Computed values

With GGA-PBE, we obtain for rhombohedral BTO (R3m) ((0001) plane strained biaxially by +1.2%) a theoretical minimum direct energy gap of 3.057 eV. Experimentally, unstrained BaTiO3 (tetragonal, P4mm) has a smallest direct gap of 3.05 eV (single crystal, 298 K, from k^2 extrapolation, optical absorption edge). Calculations on PbAg2AsI (P3m1) ((0001) plane strained biaxially by +1.5%) with SCAN yield a strain energy per atom of 1.975 meV/atom and a direction-averaged in-plane stress σip (positive for tension) of 0.841 GPa. With MACE-MPA-0 (machine-learned potential), we obtain for Ta2RuFePb4O12 (I4/mmm) (-1% [100] uniaxial strain) a strain energy per atom of 0.728 meV/atom and a uniaxial stress (tension positive) of -1.747 GPa. With vdW-DF-C09, we obtain for the cadmium nitride CdN2 (Pna2_1) an E_form of 0.31 eV atom⁻¹. Calculations on the tantalum iron germanide TaFeGe (Pnma) with GGA-PBE yield a largest on-site spin moment of 0.000 μB. Calculations on Mg4MnO5 (I4/mmm) (-2% biaxial strain in the (001) plane) with GGA-PBEsol yield a unit cell dimension a of 2.935 Å, a c of 21.75 Å, a D_calc of 4.117 g cm⁻³, a mean nearest-neighbour distance of 2.075 Å, a min. Mn–1NN distance of 2.075 Å and a longest Mn bond length in the first coordination shell of 2.258 Å. With PET-OMat-S (machine-learned potential), we obtain for the tungsten niobium vanadium oxide WNb2VO8 (Pm) (remark: doubtful: it relaxed to a cell whose proportions differ from the given one's by over 8%; without LO-TO splitting) a highest Γ-point phonon frequency of 764 cm^-1. With rSCAN, we obtain for the sodium lanthanum titanium sulfide NaLaTi2S6 (Amm2) an average electron effective mass of 0.74 mₑ. Calculations on wurtzite boron nitride with GGA-PBE (remark: without LO-TO splitting) yield a highest Γ-point phonon frequency of 1110 cm^-1. Measurements on BN (hexagonal, AA' stacking, P63/mmc) find a highest zone-centre phonon of 1366 cm⁻¹ (Raman spectroscopy). Calculations on cubic STO (at a pressure of 8 GPa) with GGA-PBEsol (remark: without LO-TO splitting) yield a highest Γ-point phonon frequency of 581 cm^-1. When SrTiO3 (cubic perovskite, Pm-3m) at ambient pressure is measured, the highest zone-centre phonon is 544 cm⁻¹ (single crystal, 300 K, infrared ellipsometry). Calculations on Sn2TiS5Se (P3m1) (fixed HfSn2S5Se cell) with r²SCAN yield an average electron effective mass of 0.54 mₑ. Calculations on the barium hafnium lead oxide Ba3HfPb2O9 (P4/mmm) with GGA-PBEsol (remark: doubtful) yield a DOS near EF (about ±0.4 eV) of 0.050 states/eV per atom. With SevenNet-l3i5 (machine-learned potential), we obtain for the lanthanum bismuth aluminum oxide La2BiAlO6 (R-3) a Voigt–Reuss–Hill shear modulus of 41.61 GPa, an E_VRH of 111.0 GPa, a C11 of 222.4 GPa, a C12 of 110.3 GPa, a C13 of 51.26 GPa and a C33 of 163.3 GPa. With GGA-PBE, we obtain for the tantalum tungsten carbide TaWC2 (P4/mmm) an E_form of -0.20 eV atom⁻¹. With PET-OMat-S (machine-learned potential), we obtain for the aluminum gallium nitride AlGaN2 (P4/mmm) a V/N of 9.1 A^3/atom. With r²SCAN+rVV10, we obtain for double perovskite strontium nickel molybdate (I4/m) (+3% uniaxial deformation along [100], cell otherwise fixed) a theoretical energy gap of 1.75 eV. Measurements on Sr2NiMoO6 (I4/m) find a band gap of 2.1 eV (nanostructure, optical absorption). Calculations on TaWMoAs3 (Amm2) with PET-MAD-S 1.6 (machine-learned potential) (remark: without LO-TO splitting) yield a highest Γ-point phonon frequency of 275 cm^-1. Calculations on Gd2In (P63/mmc) with GGA-PBEsol (remark: doubtful) yield a DOS near EF (about ±0.2 eV) of 1.029 states/eV per atom and a spin polarisation near the Fermi level of 35.41 %. With DFT-LDA, we obtain for the lead germanide Pb5Ge11 (P3m1) a frequency of the lowest Γ-point optical mode (negative values denote imaginary frequencies) of 20.85 cm^-1. With GW (G₀W₀@PBE), we obtain for Ge2STe (Cm) a theoretical energy gap of 0.77 eV. Calculations on the iron chromium selenide FeCr2Se4 (C2/m) ((010) plane strained biaxially by -1.5%) with r²SCAN yield a V/N of 15.7 A^3/atom. With r²SCAN, we obtain for C15 TaV2 (Fd-3m) (+1% uniaxial strain along [001]) (remark: without LO-TO splitting) a highest Γ-point phonon frequency of 356 cm^-1. With MACE-MPA-0 (machine-learned potential), we obtain for InCuSSe (Pmm2) (-0.75% [100] uniaxial strain) (remark: without LO-TO splitting) a highest Γ-point phonon frequency of 264 cm^-1. With PET-OMAD-S (machine-learned potential), we obtain for TiW4Ru5 (P4/mmm) a Voigt–Reuss–Hill shear modulus of 114.2 GPa, an E_VRH of 302.6 GPa, a C11 of 503.0 GPa, a C12 of 141.0 GPa, a C13 of 219.9 GPa and a C33 of 419.3 GPa.